Simulation summary

Ru6Ga5Al (space group Pmmm) / PBE / electronic DOS in a window of about ±0.4 eV centered on the Fermi energy 0.804 states/eV per atom / VRH shear modulus G 94.69 GPa / Young's modulus E in the Hill approximation 246.0 GPa
Mo4O2Se3Te3 (space group Pm, no. 6) / r2SCAN / electronic DOS in a window of about ±0.4 eV centered on the Fermi energy 0.296 states/eV per atom
Si3CGe2 (space group P3m1), neutral Ge vacancy (site 2 of 2), 24-atom cell / AM05 / electronic DOS in a window of about ±0.4 eV centered on the Fermi energy 0.246 states/eV per atom
Si2CGe (space group R3m, no. 160), neutral point defect Ge_C (site 1 of 2), 32-site supercell / LDA / electronic DOS in a window of about ±0.4 eV centered on the Fermi energy 0.206 states/eV per atom
SrPtAs (space group P63/mmc, no. 194) / r2SCAN (remark: doubtful) / electronic DOS in a window of about ±0.4 eV centered on the Fermi energy 0.508 states/eV per atom
Sn7Si (space group P-43m) / r2SCAN+rVV10 / electronic DOS in a window of about ±0.4 eV centered on the Fermi energy 0.051 states/eV per atom
Ti3Co3Ge2Si (space group P3, no. 143), point defect Pb_Ge (next to 6 Co and 3 Ti), substituted fraction x = 1/6 / PBEsol / electronic DOS in a window of about ±0.4 eV centered on the Fermi energy 0.721 states/eV per atom
InMnO3 (space group P63/mmc) / PBEsol (remark: not the ground state) / electronic DOS in a window of about ±0.4 eV centered on the Fermi energy 0.167 states/eV per atom / DOS spin polarization near EF -2.74 % / maximum atom-resolved spin moment 2.981 μB [observed: InMnO3 (hexagonal manganite, P63cm): ordered moment = 3.25 μB (for Mn, 1.5 K, neutron powder diffraction)]
δ′-Ti2N (space group I41/amd, no. 141) / PBE / electronic DOS in a window of about ±0.4 eV centered on the Fermi energy 0.474 states/eV per atom
HfTiSi2 (space group Pmn21), Zr substituting for Ti, 12.5% Zr / vdW-DF2 / electronic DOS in a window of about ±0.4 eV centered on the Fermi energy 0.346 states/eV per atom
Ti5C2N3 (space group I4/mmm, no. 139) / PBE / electronic DOS in a window of about ±0.4 eV centered on the Fermi energy 0.347 states/eV per atom
TaNbWC3 (space group I4mm) / r2SCAN / electronic DOS in a window of about ±0.4 eV centered on the Fermi energy 0.349 states/eV per atom
Ca3NbO4 (space group Pm-3m, no. 221), point defect Na_Ca, substituted fraction x = 1/12 / r2SCAN+SOC / electronic DOS in a window of about ±0.4 eV centered on the Fermi energy 0.388 states/eV per atom
HfZr4Se10 (space group R-3m, no. 166), neutral point defect V_Se (site 2 of 5), 45-site supercell / r2SCAN / electronic DOS in a window of about ±0.4 eV centered on the Fermi energy 0.311 states/eV per atom
B2 TiRu (space group Pm-3m) / revTPSS / electronic DOS in a window of about ±0.4 eV centered on the Fermi energy 0.282 states/eV per atom
VWN2 (space group P-6m2, no. 187) / WC / electronic DOS in a window of about ±0.4 eV centered on the Fermi energy 0.459 states/eV per atom
HfTaSe4, point defect Cl_Se (next to 1 Hf and 2 Ta) in a sheet, -3% in-plane biaxial strain, 4.17% Cl doping / RPBE / electronic DOS in a window of about ±0.4 eV centered on the Fermi energy 0.286 states/eV per atom
orthorhombic RuB2, neutral point defect V_Ru, 24-site supercell / r2SCAN / electronic DOS in a window of about ±0.4 eV centered on the Fermi energy 0.240 states/eV per atom
Ti5NbC3N3 (space group Cm), Se substituting for N (next to 2 Nb and 4 Ti), 11.1% Se / r2SCAN / electronic DOS in a window of about ±0.4 eV centered on the Fermi energy 0.337 states/eV per atom
V3AsP2 (space group Cmcm, no. 63) / PBEsol / electronic DOS in a window of about ±0.4 eV centered on the Fermi energy 0.669 states/eV per atom / mixing enthalpy with respect to P63/mmc VP and P63/mmc VAs 8.065 meV per atom
W2Pt4NiSi5 (space group Pm) / r2SCAN / electronic DOS in a window of about ±0.4 eV centered on the Fermi energy 0.409 states/eV per atom
rock-salt HfC (space group Fm-3m, no. 225), point defect Cl_C, substituted fraction x = 1/16 / revPBE / electronic DOS in a window of about ±0.4 eV centered on the Fermi energy 0.200 states/eV per atom
ZrPtSe4 (space group P-3m1, no. 164) / PBE+D3(BJ) / electronic DOS in a window of about ±0.4 eV centered on the Fermi energy 0.186 states/eV per atom
fcc Cu, neutral point defect H_i, 27-site supercell / AM05 / electronic DOS in a window of about ±0.4 eV centered on the Fermi energy 0.283 states/eV per atom